Computed values

AlO(OH) [Pmn21] | r2SCAN meta-GGA | volume 7.0 Å³ per atom; vs measured: volume = 7.05 Å³/atom (diffraction)
trigonal SiP₂O₇NH₃ [P3] | r²SCAN+rVV10 | bulk modulus 65 GPa
monoclinic ordered LiTe₀.₅S₁.₅ [P2₁/c] | r2SCAN meta-GGA | volume 20.7 Å³ per atom
tetragonal Ac₂S₃ [I4̄2d], (001) surface plane | DD-RSH-CAM, as a correction to r²SCAN | ionisation energy by DD-RSH-CAM 5.30 eV | electron affinity by DD-RSH-CAM 1.78 eV
rhombohedral Y₁₃Ir₃O₂₄ [R3̄] | the study of doping limits (r²SCAN, against HSE06's band edges) | n-type doping limit below the conduction-band bottom 2.93 eV
tetragonal ordered Ga₀.₂Al₀.₈N [I4̄], (120) surface plane | r2SCAN meta-GGA | surface energy 2.43 J/m²
tetragonal Rh₆PdHg₃Ga₆ [P4/mmm] | r2SCAN meta-GGA | magnetic moment 0.00 μB per atom
hexagonal BeSc₂CO₂ [P6₃mc] | r2SCAN meta-GGA | formation energy -2.31 eV per atom
trigonal Sn(SO₄)₂ [P3̄] | HSE06 hybrid DFT | formation energy -1.37 eV per atom; vs measured: Sn(SO4)2 (phase not stated): formation enthalpy = -393.4 kcal/mol (single crystal, 298 K)
trigonal Ta₃C₂ [P3̄m1] | r2SCAN meta-GGA | magnetic moment 0.00 μB per atom
fct FePt, double counting: fixed, kelvin: 600 | r²SCAN+DMFT at 600 K with a fixed double counting | magnetic ions' share of the states at the poorer edge of the gap by DMFT, taken as 0 if there is no gap or a wide band sets it 0.00 %
cubic BaMg₃CdTe₅ [P2₁3] | r²SCAN+rVV10 | magnetic moment 0.00 μB per atom
HoCoSn [Pnma] | r2SCAN meta-GGA | volume 20.6 Å³ per atom
orthorhombic PbSc₂O₄ [Pnma], (100) surface plane | r2SCAN meta-GGA | ionization energy 4.97 eV
tetragonal Sr₃Ir₈Ge₇Si [P4mm], (001) surface plane, slab: large | BEEF-vdW, on RPBE's structures | adsorption energy of H by BEEF-vdW -0.19 eV | adsorption energy of CO by BEEF-vdW -0.08 eV | adsorption energy of H less that of CO by BEEF-vdW -0.11 eV
orthorhombic ZnAl₂P₂S [Pmn2₁] | r2SCAN meta-GGA | magnetic moment 0.00 μB per atom
LiMoO2(AsO4) [Pna21] | HSE06 hybrid DFT | theoretical least direct gap 4.17 eV | theoretical band gap with spin-orbit coupling 4.13 eV
triclinic Ni₁₇Rh₂O₂₀ [P1̄] | r²SCAN+U | shear modulus 98 GPa | Young's modulus 254 GPa
cubic Nb₈RuRh₇Ge₈ [F4̄3m] | r2SCAN meta-GGA | density 8.49 g/cm³ | energy above competing phases 31 meV/atom | cohesive energy 5.89 eV/atom | states at Fermi level 0.42 per eV per atom
hexagonal ordered AcSb₀.₅P₀.₅ [P6₃/mmc], (101̄2) surface plane | r²SCAN+rVV10 | work function 2.57 eV
monoclinic Ga₂Ir₃Se₄ [P2₁/c] | r2SCAN meta-GGA | density 10.38 g/cm³ | energy above competing phases 29 meV/atom | cohesive energy 4.57 eV/atom
monoclinic Y₂RuO₆ [P2₁/c], V_Ru× defect, ruthenium-rich environment | r2SCAN meta-GGA | formation energy 7.13 eV
orthorhombic Zr₂Si₃Se [Cmcm] | r2SCAN meta-GGA | formation energy -0.93 eV per atom
CsBa16O16 [Cmmm] | r²SCAN+rVV10 | density 4.96 g/cm³ | energy above competing phases 96 meV/atom | cohesive energy 5.13 eV/atom | states at Fermi level 0.04 per eV per atom